formula & space group & case & functional & remark & result & observed \\
\hline
Hf2Ge & I4/mcm & - & PBEsol & - & atomic volume 18.8 Å³/atom & - \\
Nb₂AlC MAX phase & - & - & PBEsol & - & theoretical band gap 0.00 eV & band gap = 0 eV (a metal, no gap) \\
NaYS₂ & R3̄m, rhombohedral & - & LDA & - & lowest q = 0 optical phonon frequency ν_opt (minus sign if imaginary) 136.7 cm^-1 & - \\
zinc-blende CdTe & F-43m & - & HSE06@PBE & - & theoretical minimum direct band gap 1.442 eV & band gap = 1.44 eV (cubic, direct) \\
B2 RuAl & - & -3% (001) biaxial strain & r2SCAN & - & density of states N(E) averaged over approximately EF ± 0.2 eV 0.699 states/eV per atom; mean Fermi speed 6.080 10⁵ m/s; intraband plasma frequency ωp (isotropic average) 8.245 eV; intraband plasma frequency ωp (E ∥ ab) 8.229 eV; intraband plasma energy for polarisation parallel to the c axis 8.277 eV; directionally averaged resistivity–mean free path product 5.459 10⁻¹⁶ Ω m² & - \\
GaB₂N₂P & I4̄m2, tetragonal & - & MACE-MPA-0 (machine-learned potential) & - & bulk modulus K 168 GPa & - \\
In₃GaP₄ & P4̄3m, cubic & - & PET-OMAD-S (machine-learned potential) & - & polycrystalline shear modulus in the Voigt-Reuss-Hill approximation 32.28 GPa; VRH-averaged elastic modulus E 83.46 GPa; frequency of the highest optical mode at Γ in the computed cell 326.2 cm^-1; mixing energy relative to InP and GaP in the F4̄3m structure 14.42 meV/atom; polycrystalline Poisson's ratio ν (Hill average) 0.293; Vickers hardness HV from an empirical formula 4.874 GPa & - \\
KAuF₆ & R3̄m, rhombohedral & - & PBEsol & - & elastic stiffness c33 40.41 GPa; elastic stiffness c44 5.84 GPa; polycrystalline Poisson's ratio ν (Hill average) 0.321; longitudinal acoustic velocity (polycrystalline average) 2.390 km s⁻¹; polycrystalline shear wave velocity 1.227 km s⁻¹; Debye temperature ΘD from the average sound velocity 164.4 K & - \\
CsZnCl3 & Pm-3m & - & MACE-MPA-0+D3(BJ) (machine-learned potential) & - & formation energy -1.67 eV/atom & - \\
zinc blende ZnS & F4̄3m, cubic & external pressure of 5 GPa & HSE06@PBE & - & theoretical band gap 3.69 eV & ZnS (zinc blende, F-43m) at ambient pressure: band gap = 3.7 eV \\
tetragonal PbTiO3 & P4mm & at 10 GPa & WC & doubtful & CBM effective mass 0.67 m_e & - \\
InB₃N₄ & P4̄3m, cubic & - & PET-OMAD-S (machine-learned potential) & - & atomic volume 8.0 Å³/atom & - \\
purple plague (AuAl₂) & - & - & PBEsol & without LO-TO splitting & maximum zone-center phonon frequency (no LO-TO splitting) 264 cm^-1 & - \\
Sc₂Ge & P6₃/mmc, hexagonal & - & vdW-DF-cx & - & atomic volume 19.3 Å³/atom & - \\
Ti₂CuAl & P4/mmm, tetragonal & - & MACE-MPA-0 (machine-learned potential) & - & formation energy -0.23 eV/atom & - \\
hexagonal close-packed Ti & - & -0.8% (0001) biaxial strain & PET-MAD-S 1.6 (machine-learned potential) & without LO-TO splitting & maximum zone-center phonon frequency (no LO-TO splitting) 188 cm^-1 & - \\
Ba₂Cl₃F & Pn3̄m, cubic & - & PBEsol & - & average high-frequency dielectric constant 2.881; polarization-averaged long-wavelength refractive index 1.697; linear birefringence (e-ray index minus o-ray index) 0.000 & - \\
ScAlGaN3 & P3m1 & - & r2SCAN & - & atomic volume 9.7 Å³/atom & - \\
L12 NbRh₃ & - & - & r2SCAN & - & formation energy -0.58 eV/atom & - \\
rock salt TaC & Fm3̄m, cubic & - & SCAN & - & density of states N(E) averaged over approximately EF ± 0.2 eV 0.300 states/eV per atom; mean Fermi speed 10.06 10⁵ m/s & - \\
HfMoC & R3m & - & PBEsol & - & density of states N(E) averaged over approximately EF ± 0.2 eV 0.639 states/eV per atom; mean Fermi speed 3.300 10⁵ m/s; elastic stiffness c11 336.4 GPa; elastic stiffness c12 114.4 GPa; elastic stiffness c13 157.4 GPa; elastic stiffness c33 322.9 GPa & - \\
cubic TiAl₃ & - & - & LAK & - & density of states N(E) averaged over approximately EF ± 0.4 eV 0.495 states/eV per atom & - \\
W₂Ge₃ & I4/mmm, tetragonal & - & PBEsol & - & ρ × λ parallel to the c axis 17.35 10⁻¹⁶ Ω m² & - \\
rock-salt BaSe & Fm-3m & - & GW (G0W0 from LDA) & - & theoretical band gap 2.86 eV & band gap = 3.6 eV \\
AlB2-type YB2 & P6/mmm & - & PBEsol & - & density of states N(E) averaged over approximately EF ± 0.4 eV 0.344 states/eV per atom; polycrystalline shear modulus in the Voigt-Reuss-Hill approximation 160.3 GPa; VRH-averaged elastic modulus E 367.3 GPa; elastic stiffness c11 381.3 GPa; elastic stiffness c12 47.55 GPa; elastic stiffness c13 87.20 GPa & - \\
Li₂ZrN₂ & P3̄m1, trigonal & +1.6% (0001) biaxial strain & PBEsol on HSE06 bands+SOC & - & isotropically averaged electron mobility μe at room temperature 25.47 cm²/(V s); mean mobility of electrons parallel to the strained plane at room temperature 36.37 cm²/(V s); direction-averaged hole drift mobility at room temperature 72.92 cm²/(V s); mean μp within the strained plane at room temperature 97.08 cm²/(V s); hole mobility μh normal to the plane of strain at room temperature 24.60 cm²/(V s) & - \\
YTlTe₂ & R3̄m, rhombohedral & - & PET-OMAD-S (machine-learned potential) & - & bulk modulus K 35 GPa & - \\
LiIr & P6̄m2, hexagonal & - & LDA & - & formation energy -0.19 eV/atom & - \\
RuIrPtCu & P3m1, trigonal & - & r2SCAN & - & directionally averaged resistivity–mean free path product 6.221 10⁻¹⁶ Ω m²; ρ0λ within the basal plane 5.263 10⁻¹⁶ Ω m²; ρ × λ parallel to the c axis 9.780 10⁻¹⁶ Ω m²; polycrystalline Poisson's ratio ν (Hill average) 0.330; longitudinal acoustic velocity (polycrystalline average) 4.941 km s⁻¹; polycrystalline shear wave velocity 2.490 km s⁻¹ & - \\
LaPdPb₂ & P4/mmm, tetragonal & - & PBEsol & - & mass per unit volume 10.92 g cm⁻³; mean nearest-neighbor separation 3.266 Å; a-axis lattice constant 4.619 Å; c lattice constant 4.703 Å; mean separation ⟨d⟩ between lead and its 12 closest neighbors 3.286 Å; mean separation ⟨d⟩ between palladium and its 12 closest neighbors 3.286 Å & - \\
HfTaC2 & P4/mmm & 1 + 1 superlattice & PBEsol & - & formation energy -0.86 eV/atom & - \\
SrHCl & P4/nmm, tetragonal & - & PBEsol & - & atomic volume 18.9 Å³/atom & volume = 19.55 Å³/atom (diffraction) \\